revPBE+D3 run on chalcopyrite silver gallium disulfide (space group I-42d) (remark: without LO-TO splitting) finished: highest Γ-point phonon frequency = 369 cm^-1; vs observed: highest zone-centre phonon 368.3 cm⁻¹ (E(TO) mode)
PBE0 run on rutile-type manganous fluoride finished: computed electronic band gap = 5.6 eV; vs observed: band gap 9.0 eV (rutile)
r2SCAN with independent particles and HSE06's gap, at long wavelengths run on bismuth zinc oxyborate (space group Pba2), at the r²SCAN equilibrium geometry finished: optical index n = 2.04, Δn = 0.0394
LAK run on tetravanadium heptoxide (space group P-1) finished: V/N = 10 A^3/atom; vs observed: volume 10.04 Å³/atom (diffraction)
MS2 run on beta-GeS2 (space group P21/c) finished: lattice parameter along the a axis = 6.768 Å, unit cell dimension b = 16.302 Å, c-axis length = 12.547 Å, interaxial angle β = 91.13 degrees; vs observed: a = 6.695, b = 16.037, c = 11.423 Å (monoclinic layered, single crystal, 300 K, single-crystal X-ray diffraction, on the paper's own axes)
PBEsol run on trigonal dilithium hexafluorozirconate (remark: the highest polar mode's) finished: ωTO(Γ) = 487 cm^-1
B3LYP run on GdAg2 (space group I4/mmm) finished: E_form = -0.3 eV per atom
vdW-DF-cx run on CsCl-type caesium auride finished: computed minimum direct energy gap = 1.48 eV
PBE+D3 run on chalcostibite copper antimony disulphide finished: V/N = 20 A^3/atom; vs observed: volume 20.70 Å³/atom (diffraction)
rVV10 run on BaFeSi4O10 (space group P4/ncc) (remark: in its own antiferromagnetic order) finished: magnetization M = 0.0 μB/atom
r2SCAN+rVV10, with HSE06's ε∞ run on spinel cadmium thiochromite (space group Fd-3m) finished: static dielectric constant = 10; vs observed: static permittivity 9.66 (spinel, 79 K)
BEEF-vdW run on CuS4V2 (space group Fd-3m) finished: lattice parameter along the a axis = 9.948 Å; vs observed: a = 9.824 Å (spinel)
HSE06 run on LaOs2 (space group P63/mmc) finished: lattice parameter along the a axis = 5.294 Å, c-axis length = 9.372 Å; vs observed: a = 5.419, c = 9.083 Å (MgZn2 type (C14))
r2SCAN+rVV10 run on EuPd2Si2 (space group I4/mmm) (remark: the same as without the splitting, since it is a metal in r²SCAN+rVV10) finished: highest zone-center phonon frequency with LO-TO splitting = 367 cm^-1
rVV10 run on cotunnite (plumbous chloride) finished: lattice parameter along the a axis = 7.642 Å, unit cell dimension b = 4.565 Å, c-axis length = 9.163 Å; vs observed: a = 7.608, b = 4.525, c = 9.03 Å (diffraction, on the paper's own axes)
r2SCAN+D4 run on scheelite-type hafnium germanate finished: V/N = 10 A^3/atom; vs observed: volume 10.34 Å³/atom (diffraction)
MS2 run on cubic cadmium difluoride (remark: without LO-TO splitting) finished: highest Γ-point phonon frequency = 307 cm^-1; vs observed: highest zone-centre phonon 315 cm⁻¹ (300 K, Raman scattering)
revPBE run on cubic vanadium(III) nitride finished: V/N = 9 A^3/atom; vs observed: volume 8.77 Å³/atom (diffraction)
r2SCAN, corrected for spin-orbit coupling run on CsSbSe2 (space group P2_1/c) finished: E_form = -0.8 eV per atom
LDA run on copper(II) aluminate spinel finished: spin moment per Cu atom = 0.61 Bohr magnetons
PBE run on wurtzite-stannite CdGeLi2S4 finished: E_form = -0.9 eV per atom
optB86b-vdW run on BaCuSF (space group P4/nmm) finished: lattice parameter along the a axis = 4.085 Å, c-axis length = 8.982 Å; vs observed: a = 4.123, c = 9.033 Å
LDA run on CInZr2 MAX phase finished: lattice parameter along the a axis = 3.308 Å, c-axis length = 14.781 Å; vs observed: a = 3.34, c = 14.91 Å (MAX phase)
r2SCAN+D4 run on tetragonal Fe2B (space group I4/mcm) finished: E_form = -0.3 eV per atom; vs observed: formation enthalpy -71 kJ/mol
r2SCAN+D3 run on AsCs3Nb2Se11 (space group Cc) finished: E_form = -0.9 eV per atom
r2SCANh run on nickel tantalate (space group P4_2/mnm) finished: computed electronic band gap = 4.1 eV
HSE06 run on silver monoiodide (space group F-43m) finished: ion-clamped dielectric constant = 4.27; vs observed: electronic permittivity 4.9 (zincblende)
vdW-DF-cx run on CdI2-type cobaltous bromide finished: isotropic shear modulus = 10.4 GPa, effective isotropic Young modulus Y = 27.1 GPa, aggregate Poisson's ratio = 0.304, C11 = 55.7 GPa, C12 = 30.9 GPa, C13 = 8.3 GPa
LDA run on monoclinic Ni3Ta finished: lattice parameter along the a axis = 4.442 Å, unit cell dimension b = 5.011 Å, c-axis length = 8.459 Å, interaxial angle β = 100.85 degrees; vs observed: a = 4.532, b = 5.125, c = 8.632 Å (quoted cell, on the paper's own axes)
r2SCAN's gap plus its shift to 300 K, by r2SCAN's harmonic phonons, and in part a learned potential's expansion of a structure that it relaxed and DFT didn't run on normal spinel magnesium aluminium oxide, at the r²SCAN equilibrium geometry finished: computed electronic band gap = 5.3 eV
vdW-DF2 run on MnSiO3 (space group P21/c) finished: spin moment per Mn atom = 4.08 Bohr magnetons
PBE0 run on GdAl2 (space group Fd-3m) finished: K0 = 83 GPa; vs observed: bulk modulus 80 GPa